Calculated properties

When Zn₂GeO₄ (zinc germanate) in No. 121 is calculated with GW (G₀W₀@HSE06), the calculated direct band gap is 5.025 eV. As measured, Zn2GeO4 (R-3) has a band gap of 4.68 eV.
When Nb2PdNiZn2In2 in P-4m2 is calculated with PBEsol, the bulk modulus B0 is 146 GPa.
We ran MACE-MPA-0 (machine-learned potential) on InPdTa in No. 63 and found that its ΔHf is -0.13 eV per atom.
When Al₆CuPdBa₂ in No. 166 is calculated with r2SCAN+rVV10+SOC, the DOS within ~0.2 eV of EF is 0.268 states/eV per atom.
We ran r2SCAN on Y2TeS in R3m and found that its average Fermi velocity is 3.237 10⁵ m/s.
We ran rVV10 on BaOBr in No. 12 and found that its G_Hill is 9.14 GPa, its Hill Young's modulus EH is 24.86 GPa and its Poisson's ratio (Hill) is 0.360.
We ran SevenNet-l3i5 (machine-learned potential) on BaZnTe2O7 in Ama2 (at 5 GPa) and found that its mean atomic volume is 13.9 Å3/atom. In experiments on BaZnTe2O7 (Ama2) at ambient pressure, the volume is 14.12 Å³/atom (296 K, diffraction).
When CrB-type niobium monoboride in No. 63 (biaxial ε∥ = +0.8%, (001) plane) is calculated with SevenNet-0 (machine-learned potential), the mean atomic volume is 11.7 Å3/atom. As measured, unstrained NbB (Cmcm) has a volume of 11.39 Å³/atom (diffraction).